Computed values

According to M06-SX, C5FeO5 in C2/c has a calculated lowest direct bandgap of 5.320 eV.

According to HSE, S6SnTiZr in P3m1 has a calculated band gap Eg of 1.3 eV.

According to MACE-MPA-0+D3(BJ) (machine-learned potential), Ga2In4Se3Te3 in P3m1 (at 8 GPa) has a cell volume per atom of 26 Å³/atom.

According to r2SCAN+D3(BJ), C3F6 in P-1 (remark: without LO-TO splitting) has a maximum zone-center phonon frequency (no LO-TO splitting) of 1810 cm^-1.

According to HSE, CdMoO6Sr2 in Fm-3m has a conduction-band effective mass of 1.96 m0.

According to r2SCAN+D3(BJ), C10H10O2S2 in C2/c (-1.5% biaxial strain in the (010) plane) has a conduction-band effective mass of 2.50 m0.

According to GGA-PBEsol, Cd2Mg2Te5Zn in Cm has an average nearest-neighbor distance at the 4-coordinate Te site of 2.768 Å.

At the GGA-PBEsol level, Sr2RuPt3Si4 in P-4m2 shows a bulk modulus B0 of 133 GPa.

According to GGA-PBEsol, Cr2Ge2Y in I4/mmm (at 7.5 GPa) has a unit-cell edge length a of 3.828 Å, a unit cell dimension c of 10.75 Å, a calculated density of 7.131 g/cc, an avg. NN distance rNN of 2.521 Å and an average nearest-neighbor distance at the 16-coordinate Y site of 3.135 Å.

According to GGA-PBEsol, CdLi2MgSb2 in P-4m2 has a mh* (harmonic average over directions) of 0.164 m0, a Hill shear modulus of 25.24 GPa, a polycrystalline Young's modulus (Hill) of 62.78 GPa, an elastic stiffness constant C11 of 78.03 GPa and an elastic stiffness constant C12 of 17.67 GPa.

At the r²SCAN level, F6MoV in P4/mmm (P4/mmm chemical order, 67% hetero-pairs) shows a total magnetic moment per atom of 0.6 μB per atom.

According to r²SCAN, As2BaNa4 in R-3m has a conduction-band effective mass of 0.13 m0.

At the DFT-LDA level, C28H12F4N4O2S2 in P-1 (at 3 GPa) (remark: doubtful: the gap is so narrow that the bands may be inverted) shows a conduction-band effective mass of 1.23 m0.

According to GGA-PBEsol, O8Pb5Sr3 in I4mm has a formation energy from the elements of -1.7 eV per atom.

At the OFR2 level, Co6Ge6Ti in P6/mmm (uniaxially strained by -0.75% along [0001]) shows a D(E) averaged from about 0.4 eV below to about 0.4 eV above EF of 0.698 states/eV per atom.

At the TM level, Ca7Bi3O2 in I4/mmm shows a calculated band gap Eg of 0.0 eV.

According to r2SCAN+D3(BJ), C6H4Br2O2Se in Pc has a cell volume per atom of 14 Å³/atom. In the lab, it shows a volume of 13.96 Å³/atom (120 K, diffraction).

At the GGA-PBEsol level, Cr2FeGaN in P4/mmm ((001)-plane biaxial strain: +2.4%, cell clamped out of plane) shows an avg. NN distance rNN of 2.056 Å, a shortest bond length from N to its first coordination sphere of 1.872 Å and a longest center-to-vertex distance in the N coordination polyhedron of 1.927 Å.

According to r2SCAN+rVV10, MnSe in P-3m1 ((0001)-plane biaxial strain: +2%, cell clamped out of plane) has a maximum site-projected spin moment of 4.323 μB, a median optical transition energy of 5.271 eV, an energy relative to the unstrained structure of 7.007 meV per atom and a mean in-plane stress (negative in compression) of 2.160 GPa.

At the HSE06@PBE level, monoclinic ZrO2 in P21/c (-4.5% uniaxial strain along [001], other dimensions held) shows a calculated band gap Eg of 5.9 eV. When unstrained ZrO2 (P21/c) is measured, the band gap is 5.3 eV.

At the PET-OMat-S (machine-learned potential) level, Co8Ti in I4/mmm shows a lowest ω_opt(Γ) (< 0 if imaginary) of 147.2 cm^-1.

At the GGA-PBEsol level, CNNaO in R3m (biaxially strained by -1.2% in the (0001) plane) shows a static dielectric constant of 4.

At the B3PW91 level, BaO5Ti2 in Pnma (biaxially strained by +1.5% in the (100) plane) shows a calculated lowest direct bandgap of 4.913 eV.

According to GGA-PBEsol, a two-dimensional (2D) nanosheet of Br2CoCrS2 (uniaxially strained by +2% along a shortest lattice vector) has an electron affinity (EA) of 5.5 eV.